Computed values

Within TASK, galena (PbS) in Fm-3m, no. 225 (geometry: r2SCAN-rVV10) is found to have a calculated smallest direct band-gap energy E_g,dir of 1.42 eV. When PbS (Fm-3m) is measured, the smallest direct gap is 0.41 eV (rocksalt, 300 K, direct).
tetragonal CuFeSe2 in P-42m, no. 111 (single point on the r2SCAN geometry) was studied in HSE06 hybrid DFT, where its calculated smallest direct band-gap energy E_g,dir equals 1.61 eV.
Ti4O7 in P-1 was studied in r2SCANh, where its calculated smallest direct band-gap energy E_g,dir equals 1.02 eV.
monoclinic CsInTe2 in C2/c, no. 15 (geometry: r2SCAN-rVV10) was studied in G0W0@r2SCAN, where its calculated smallest direct band-gap energy E_g,dir equals 2.83 eV.
Within r2SCAN0, cubic AgSbO3 in Fd-3m, no. 227 (single point on the r2SCAN geometry) is found to have a calculated smallest direct band-gap energy E_g,dir of 3.23 eV. In the lab, it shows a band gap of 2.3 eV (powder, spectroscopic ellipsometry).
Within revPBE, trigonal Ba3MgNb2O9 in P-3m1, no. 164 is found to have a calculated smallest direct band-gap energy E_g,dir of 3.00 eV.
orthorhombic CsYCdSe3 in Cmcm, no. 63 (geometry: r2SCAN-rVV10) was studied in r2SCANh, where its calculated smallest direct band-gap energy E_g,dir equals 3.28 eV. Experimentally, it has an optical gap of 2.54 eV (for light along the 11.1 Å axis, at an unstated temperature, by optical absorption, on a single crystal).
rock-salt PbTe in Fm-3m was studied in B3LYP, where its calculated smallest direct band-gap energy E_g,dir equals 1.75 eV. Experimentally, it has a smallest direct gap of 0.32 eV (rocksalt, 300 K).
Within CAM-B3LYP, pyrope garnet Mg3Al2Si3O12 (single point on the r2SCAN geometry) is found to have a calculated smallest direct band-gap energy E_g,dir of 10.51 eV. Experimentally, Mg3Al2Si3O12 (Ia-3d) has a band gap of 8.7 eV (pyrope, 300 K, normal-incidence specular reflectance).
ZnAl2O4 spinel in Fd-3m (on the r2SCAN structure) was studied in LC-ωPBE, where its calculated smallest direct band-gap energy E_g,dir equals 11.64 eV.
perovskite NaMnF3 was studied in B3LYP, where its calculated smallest direct band-gap energy E_g,dir equals 5.08 eV.
α-quartz-type GaAsO4 in P3121 was studied in optB86b-vdW, where its calculated smallest direct band-gap energy E_g,dir equals 3.31 eV.
hexagonal Hg3AsS4Br in P6_3mc, no. 186 (single point on the r2SCAN geometry) was studied in PBEsol-1/2, where its calculated smallest direct band-gap energy E_g,dir equals 2.45 eV.
trigonal BiTeI in P3m1, no. 156 (geometry: r2SCAN-rVV10) was studied in HISS, where its calculated smallest direct band-gap energy E_g,dir equals 1.88 eV. When BiTeI (P-3m1) is measured, the band gap is 0.38 eV.
double perovskite Cs2NaBiCl6 (geometry: r2SCAN-rVV10) was studied in mBJ, where its calculated smallest direct band-gap energy E_g,dir equals 4.95 eV.
orthorhombic CsErZnSe3 in Cmcm, no. 63 was studied in revPBE+D3 (remark: 4f levels left out), where its calculated smallest direct band-gap energy E_g,dir equals 2.24 eV. As measured, it has an optical gap of 2.56 eV (for the face normal to the 10.9 Å axis, at an unstated temperature, by optical absorption, on a single crystal).
jeppeite (K2Ti6O13) was studied in vdW-DF2, where its calculated smallest direct band-gap energy E_g,dir equals 2.72 eV. When it is measured, the band gap is 3.5 eV (powder).
Within r2SCANh, beta-SeCl4 is found to have a calculated smallest direct band-gap energy E_g,dir of 3.94 eV.
Within HSE06 hybrid DFT, orthorhombic CdSb in Pbca, no. 61 (geometry: r2SCAN-rVV10) is found to have a calculated smallest direct band-gap energy E_g,dir of 0.81 eV.
Within HSE06+D3, monoclinic B4C in Cm, no. 8 is found to have a calculated smallest direct band-gap energy E_g,dir of 4.12 eV. Measurements on B4C (rhombohedral, R-3m) find a band gap of 2.1 eV (298 K, listed as direct).
Within HSE06 hybrid DFT, lawrencite (FeCl2) in R-3m, no. 166 is found to have a calculated smallest direct band-gap energy E_g,dir of 3.61 eV.
Within BEEF-vdW, tetragonal LaCuOTe in P4/nmm, no. 129 is found to have a calculated smallest direct band-gap energy E_g,dir of 1.25 eV. In experiments on it, the band gap is 2.4 eV (powder, optical measurement).
Within HISS, Ta2NiS5 in Cmcm (on the r2SCAN+rVV10 structure) is found to have a calculated smallest direct band-gap energy E_g,dir of 0.65 eV. In experiments on it, the optical gap is 0.27 eV (for direct transitions, at an unstated temperature, by infrared spectroscopy, on a single crystal).
orthorhombic CsTmCdTe3 in Cmcm, no. 63 was studied in HSE06, corrected for spin-orbit coupling (remark: 4f levels left out), where its calculated smallest direct band-gap energy E_g,dir equals 2.04 eV. In the lab, CsTmCdTe3 (Cmcm) shows a band gap of 2.01 eV (orthorhombic).